First-principles data

revTPSS gives IrTi5 in P4/mmm a density of states within about 0.2 eV of the Fermi energy of 1.215 states/eV per atom.
DFT (r2SCAN) predicts that SrCa4Bi2O2 in Pmm2 has an electron band mass of 0.20 m₀.
HSE12 predicts that SnAu5 in R32 has a calculated Eg of 0.00 eV. As measured, it has a band gap of 0 eV (a metal, no gap).
DFT (PBEsol) predicts that K2CdCl2Br2 in I4/mmm (remark: without LO-TO splitting) has a top zone-centre optical mode of 253 cm⁻¹.
DFT (PBEsol) gives Cr4MnMgSe8 in F-43m a formation energy from the elements of -0.55 eV/atom.
DFT (PBEsol) gives Cu2LaSrAs2 in P-3m1 (constrained to the SrLaPt2As2 lattice) an out-of-plane (c-axis) ρλ product of 126.2 10⁻¹⁶ Ω m².
PET-MAD-S 1.6 (machine-learned potential) predicts that PtSiS in Pca2_1 has a frequency of the lowest Γ-point optical mode (negative values denote imaginary frequencies) of 113.4 cm⁻¹, an orientation-averaged phonon thermal conductivity at 300 K of 34.14 W/m-K and a mean phonon thermal conductivity κph at 300 K, excluding phonon-isotope scattering of 35.08 W/m-K.
TM predicts that Al2In4AsSb5 in P3m1 has a formation energy from the elements of -0.03 eV/atom.
SOGGA11 predicts that FeSi-type ruthenium monosilicide (uniaxial [110] strain of +1%, laterally clamped) has a frequency of the lowest Γ-point optical mode (negative values denote imaginary frequencies) of 166.6 cm⁻¹.
DFT (r2SCAN) predicts that Cu2SiSe3 in Imm2 has a density of states within about 0.2 eV of the Fermi energy of 0.073 states/eV per atom.
hybrid DFT (HSE06) predicts that CuMo5 in Cmmm (on the lattice of TiMo5) has a density of states within about 0.2 eV of the Fermi energy of 0.687 states/eV per atom.
r2SCAN+SOC predicts that YTaAs in I4/mmm (+1.5% biaxial strain in the (001) plane) has a cell volume per atom of 20.8 Å3/atom.
DFT (r2SCAN) gives GeTiO4 in Cc (under biaxial strain of -1% in the (100) plane) a cell volume per atom of 20.0 Å3/atom.
DFT (LDA) predicts that MgAt2 in P4_2/nmc has a formation energy from the elements of -0.93 eV/atom.
LDA+SOC predicts that cubic gallium arsenide (uniaxial strain ∥ [111]: +2.4%) has a calculated Eg of 0.00 eV. Measurements on unstrained GaAs (zincblende, F-43m) find a band gap of 1.42 eV (300 K, spectroscopic ellipsometry).
hybrid DFT (HSE06) gives Co2ZrGe2 in I4/mmm (+1.6% biaxial strain in the (110) plane) a density of states within about 0.2 eV of the Fermi energy of 0.338 states/eV per atom, a strain energy Es of 8.538 meV/atom and a mean in-plane normal stress in the tension-positive convention of 5.775 GPa.